At the AM05 level, SrPtGaSn$_{2}$ intermetallic (Fmm2) shows a theoretical band gap of 0.00 eV. At the GGA-PBEsol level, Rh$_{3}$Ga$_{2}$Al intermetallic (P4/mmm) shows a theoretical band gap of 0.00 eV. At the mBJ level, the gold oxide Au$_{2}$O$_{3}$ (Fdd2) shows a theoretical band gap of 1.93 eV. At the HSE level, HfZr$_{2}$Pd intermetallic (P4/mmm) shows a theoretical band gap of 0.00 eV. According to r²SCAN, ordered LaPtSb$_{0.75}$As$_{0.25}$ (Imm2) has a theoretical band gap of 0.00 eV. At the RS-DDH level, InCa$_{2}$SbO$_{6}$ (C2/m) (under biaxial strain of -1.6% in the (100) plane) shows a theoretical band gap of 4.78 eV. Measurements on unstrained InCa2SbO6 (P21/c) find a band gap of 4.5 eV (powder, diffuse reflectance). According to OFR2, the tantalum silicide TaSi$_{2}$ (Cmcm) has a theoretical band gap of 0.00 eV. In experiments on TaSi2 (P6422), the band gap is 0 eV (a metal, no gap). According to GGA-PBEsol, L12 Rh$_{3}$Ti (uniaxially strained by +3% along [111], zero transverse strain) has a theoretical band gap of 0.00 eV. When unstrained Rh3Ti (Pm-3m) is measured, the band gap is 0 eV (a metal, no gap). At the HSE level, the sodium silver fluoride NaAgF$_{2}$ (P2$_{1}$/m) (uniaxially strained by +1% along [100]) shows a theoretical band gap of 2.67 eV. At the r²SCAN+rVV10 level, MnCo$_{2}$Al$_{4}$ intermetallic (R$\bar{3}$m) (remark: not the ground state) shows a theoretical band gap of 0.00 eV. At the vdW-DF-cx level, the scandium hafnium nitride ScHfN$_{2}$ (P6$_{3}$/mmc) shows a theoretical band gap of 0.00 eV. At the r²SCAN+rVV10 level, ReMo2Se2Te4 (P-6m2) shows a theoretical band gap of 0.00 eV. According to HSE, ordered Cd$_{0.5}$Hg$_{0.5}$S$_{0.5}$Te$_{0.5}$ (Pmm2) (biaxially strained by +1.6% in the (001) plane, cell otherwise fixed) has a theoretical band gap of 0.26 eV. According to DFT-LDA, InCuTe2 (P-421m) (on the lattice of ScCuTe2) has a theoretical band gap of 0.00 eV. Experimentally, unstrained InCuTe2 (chalcopyrite, I-42d) has a band gap of 1.01 eV. At the HSE level, the zinc vanadium oxide ZnV$_{2}$O$_{6}$ (C2) (under +5.4% shear between [010] and [001]) shows a theoretical band gap of 4.09 eV. In experiments on unstrained ZnV2O6 (C2/m), the band gap is 2.09 eV (powder, diffuse reflectance). At the PBEsol+SOC level, Co$_{3}$PtNi$_{2}$ intermetallic (P3m1) shows a theoretical band gap of 0.00 eV. According to r²SCAN, Pt$_{2}$CaBP (I4mm) has a theoretical band gap of 0.00 eV. At the GGA-PBEsol level, ordered Ga$_{0.25}$Al$_{0.75}$N (Pm) shows a theoretical band gap of 3.50 eV. As measured, Ga0.25Al0.75N (alloy, wurtzite, P63mc) has a band gap of 5.25 eV (film, 300 K, deep-UV photoluminescence). According to optB88-vdW, Ba2RhPd (R3m) has a theoretical band gap of 0.00 eV. According to PBEsol+D3, ordered Mg$_{0.2}$Hg$_{0.2}$Zn$_{0.6}$S (R3m) has a theoretical band gap of 1.03 eV. At the HISS level, AuK$_{2}$Br$_{3}$Cl (Amm2) shows a theoretical band gap of 0.00 eV. According to HSE, W$_{4}$Nb$_{7}$Mo intermetallic (I4/mmm) has a theoretical band gap of 0.00 eV. According to HSE, Li3MoO3F3 (R3) (at 3 GPa) has a theoretical band gap of 5.66 eV. At the r²SCAN level, KMg$_{4}$Bi$_{3}$ intermetallic (R$\bar{3}$m) shows a theoretical band gap of 0.41 eV.